[HSE06] YAgCuSi2 (#119): bulk modulus K = 109 GPa
[PBEsol] KMgCuS2 (#13): theoretical Eg^dir = 2.436 eV
[r2SCAN] Cd3Hg2S4Te (Imm2), at 4 GPa: volume = 25.7 Å³/atom
[vdW-DF-cx] CaMgSeS (#38): theoretical Eg^dir = 2.625 eV
[DD-r2SCANH] Ca4Po3Te (Pm-3m), +3.6% biaxial strain in the (001) plane: theoretical Eg^dir = 2.754 eV
[r2SCAN] Ni4MnCu3 (#42): net magnetic moment μ = 0.77 Bohr magnetons per atom
[r2SCAN] SrCo3Ga2 (#191): theoretical Eg = 0.00 eV
[r2SCAN] SrCu2Ga (#166): ρλ perpendicular to the c-axis = 9.245 10⁻¹⁶ Ω m², bulk resistivity × MFP, c direction = 49.25 10⁻¹⁶ Ω m²
[r2SCAN] Ni4InSn7 (#38) (remark: doubtful): ΔE_mix vs. I4/mcm NiIn2 and I4/mcm NiSn2 = -12.98 meV/atom
[r2SCAN] Ti2NbSn (#123): enthalpy of formation = -0.31 eV/atom
[LDA] Cd2ZnO3 (#9): volume = 14.2 Å³/atom
[HSEsol] Ca6AgAuAl4 (I4/mmm), on the lattice of Ca6AgAuIn4: DOS near EF (about ±0.4 eV) = 0.458 states/eV per atom
[PBEsol] TaNi (Cmcm): DOS near EF (about ±0.2 eV) = 0.854 states/eV per atom, avg. Fermi velocity vF = 2.524 10⁵ m/s, polycrystalline shear modulus in the Voigt-Reuss-Hill approximation = 68.09 GPa, isotropic Young's modulus in the Voigt–Reuss–Hill (VRH) scheme = 186.1 GPa, VRH Poisson's ratio = 0.366, longitudinal wave velocity of the polycrystalline aggregate = 4.780 km s⁻¹
[r2SCAN] PdSn2 (#58): volume = 22.7 Å³/atom [expt.: PdSn2 (I41/acd): volume = 21.37 Å³/atom (diffraction)]
[HSE06] MgGa2 (C2/c): theoretical Eg = 0.00 eV
[LAK] AlPbO3 (#162): orientationally averaged effective hole mass (harmonic average) = 0.198 m0